r2SCAN+rVV10 gives Bi2O5V (space group No. 107) a mean atomic volume of 13.8 Å³ per atom.
r2SCAN meta-GGA predicts that InLiP2Zn (space group No. 115) has a mean atomic volume of 19.6 Å³ per atom.
r2SCAN meta-GGA predicts that K3Nb2O9Os (space group No. 164) has a mean atomic volume of 12.4 Å³ per atom.
DFT (PBE) predicts that CoFe3Pt2 (space group No. 123) has a mean atomic volume of 13.2 Å³ per atom.
r2SCAN meta-GGA predicts that BiRh2Sb (space group No. 11) (spin-paired calculation) has a mean atomic volume of 20.1 Å³ per atom.
DFT (PBE) gives Ba2CaBr6 (space group Fm-3m) a mean atomic volume of 33.7 Å³ per atom.
r2SCAN+rVV10 predicts that CCl2Ta2 (space group No. 194) has a mean atomic volume of 15.8 Å³ per atom.
r2SCAN meta-GGA gives F3Li2Rb (space group No. 36) a mean atomic volume of 13.1 Å³ per atom.
r2SCAN+D4 gives B3O3F3 (space group R3) a mean atomic volume of 13.2 Å³ per atom.
r2SCAN meta-GGA gives Co3Ga4Zn5 (space group No. 123) a mean atomic volume of 13.3 Å³ per atom.
DFT (PBE) predicts that As3CV5 (space group No. 193) has a mean atomic volume of 12.9 Å³ per atom.
r2SCAN meta-GGA gives Hg4SO4 (space group Cccm) a mean atomic volume of 24.4 Å³ per atom.
r2SCAN meta-GGA predicts that LiO4ScZr (space group No. 95) has a mean atomic volume of 12.3 Å³ per atom.
HSE06 hybrid DFT gives KAsO3 (space group C2221) a mean atomic volume of 18.2 Å³ per atom. When KAsO3 (P21/c) is measured, the volume is 17.18 Å³/atom (100 K, diffraction).
r2SCAN+U predicts that Fe2Li2Mn3O10 (space group No. 8) has a mean atomic volume of 9.3 Å³ per atom.
r2SCAN meta-GGA gives InIrLa (space group No. 62) a mean atomic volume of 23.2 Å³ per atom.
r2SCAN+rVV10 predicts that Br4MgTl2 (space group No. 139) has a mean atomic volume of 31.7 Å³ per atom.
r2SCAN meta-GGA predicts that BCsS3Zn (space group No. 40) has a mean atomic volume of 24.6 Å³ per atom.
DFT (PBE) gives Li2Sn5 (space group No. 127) a mean atomic volume of 24.2 Å³ per atom. In experiments on it, the volume is 23.56 Å³/atom (diffraction).
r2SCAN+rVV10 gives La2N6NbRe (space group No. 7) a mean atomic volume of 13.0 Å³ per atom.
r2SCAN+U gives AgCoF3 (space group Imma) a mean atomic volume of 12.6 Å³ per atom.
r2SCAN+rVV10 gives I4NaRb5 (space group No. 87) a mean atomic volume of 52.2 Å³ per atom.
r2SCAN meta-GGA predicts that LiPS3 (space group No. 12) has a mean atomic volume of 21.2 Å³ per atom. Measurements on LiPS3 (C2/m) find a volume of 20.67 Å³/atom (diffraction).
r2SCAN+U predicts that Ni7O8 (space group P2/m) has a mean atomic volume of 9.5 Å³ per atom.
r2SCAN+rVV10 predicts that Nb3S6V (space group No. 182) has a mean atomic volume of 17.6 Å³ per atom.
r2SCAN meta-GGA predicts that Lu2Tc2O7 (space group Fd-3m) has a mean atomic volume of 11.8 Å³ per atom.
r2SCAN+U gives CoNaO3Rb (space group No. 63) a mean atomic volume of 14.1 Å³ per atom.
r2SCAN+U gives Fe3RhF12 (space group R-3c) a mean atomic volume of 12.3 Å³ per atom.
r2SCAN meta-GGA predicts that Ce3AlCl3 (space group Pm-3m) has a mean atomic volume of 30.0 Å³ per atom.
r2SCAN meta-GGA gives CaAl2O(BO3)2 (space group R-3c) a mean atomic volume of 13.1 Å³ per atom.
r2SCAN meta-GGA gives GdZnAsO (space group P4/nmm) a mean atomic volume of 17.5 Å³ per atom.
r2SCANh predicts that Mg2ZrTiO6 (space group R3) has a mean atomic volume of 10.8 Å³ per atom.